Simulation summary

tetragonal GaHgBSe₄ in I-4
functional: G0W0@r2SCAN
lowest direct r2SCAN+G0W0 bandgap: 2.21 eV
minimum direct gap minus fundamental gap from G0W0 on top of r2SCAN: 0.03 eV

cubic LuLiC in F-43m, start: r²SCAN
functional: G0W0@r2SCAN
lowest direct r2SCAN+G0W0 bandgap: 1.41 eV
minimum direct gap minus fundamental gap from G0W0 on top of r2SCAN: 0.00 eV

monoclinic MoO₃ in Cc, start: r²SCAN
functional: G0W0@r2SCAN
lowest direct r2SCAN+G0W0 bandgap: 3.91 eV
minimum direct gap minus fundamental gap from G0W0 on top of r2SCAN: 0.08 eV
experiment: MoO3 (orthorhombic alpha-MoO3, Pnma): smallest direct gap = 3.2 eV (nanostructure, diffuse reflectance spectroscopy)

monoclinic PdBrCl in P2₁
functional: G0W0@r2SCAN
lowest direct r2SCAN+G0W0 bandgap: 2.03 eV
minimum direct gap minus fundamental gap from G0W0 on top of r2SCAN: 0.34 eV

orthorhombic TeOF₂ in Cmcm, start: r²SCAN
functional: G0W0@r2SCAN
lowest direct r2SCAN+G0W0 bandgap: 5.97 eV
minimum direct gap minus fundamental gap from G0W0 on top of r2SCAN: 0.44 eV

hexagonal AgSr₂PI₂ in P6₃/mmc, start: r²SCAN
functional: G0W0@r2SCAN
lowest direct r2SCAN+G0W0 bandgap: 1.80 eV
minimum direct gap minus fundamental gap from G0W0 on top of r2SCAN: 0.00 eV

beta-Ga₂O₃
functional: G0W0@r2SCAN
lowest direct r2SCAN+G0W0 bandgap: 5.00 eV
minimum direct gap minus fundamental gap from G0W0 on top of r2SCAN: 0.09 eV
experiment: smallest direct gap = 4.9 eV (β, ARPES)

wolframite-type TaScO₄
functional: G0W0@r2SCAN
lowest direct r2SCAN+G0W0 bandgap: 6.36 eV
minimum direct gap minus fundamental gap from G0W0 on top of r2SCAN: 0.00 eV

anatase TiO₂
functional: G0W0@r2SCAN
lowest direct r2SCAN+G0W0 bandgap: 4.07 eV
minimum direct gap minus fundamental gap from G0W0 on top of r2SCAN: 0.34 eV
experiment: smallest direct gap = 3.98 eV (anatase, experiment quoted from earlier work)

cubic NaH in F-43m
functional: G0W0@r2SCAN
lowest direct r2SCAN+G0W0 bandgap: 7.05 eV
minimum direct gap minus fundamental gap from G0W0 on top of r2SCAN: 0.73 eV

orthorhombic C₃HSe in Cmcm, start: r²SCAN
functional: G0W0@r2SCAN
lowest direct r2SCAN+G0W0 bandgap: 3.01 eV
minimum direct gap minus fundamental gap from G0W0 on top of r2SCAN: 0.14 eV

trigonal HgLu₂O₂Cl₄ in P-3m1, start: r²SCAN
functional: G0W0@r2SCAN
lowest direct r2SCAN+G0W0 bandgap: 4.54 eV
minimum direct gap minus fundamental gap from G0W0 on top of r2SCAN: 0.00 eV

Hg3Sb2F12 in P-1, start: r²SCAN
functional: G0W0@r2SCAN
lowest direct r2SCAN+G0W0 bandgap: 4.62 eV
minimum direct gap minus fundamental gap from G0W0 on top of r2SCAN: 0.02 eV

tetragonal NaKB₁₀C₂ in I4mm
functional: G0W0@r2SCAN
lowest direct r2SCAN+G0W0 bandgap: 2.35 eV
minimum direct gap minus fundamental gap from G0W0 on top of r2SCAN: 0.11 eV

Cd7Te6I2 in P-4m2, start: r²SCAN
functional: G0W0@r2SCAN
lowest direct r2SCAN+G0W0 bandgap: 2.09 eV
minimum direct gap minus fundamental gap from G0W0 on top of r2SCAN: 0.00 eV

CaSnS2 in P4/nmm, start: r²SCAN
functional: G0W0@r2SCAN
lowest direct r2SCAN+G0W0 bandgap: 0.85 eV
minimum direct gap minus fundamental gap from G0W0 on top of r2SCAN: 0.00 eV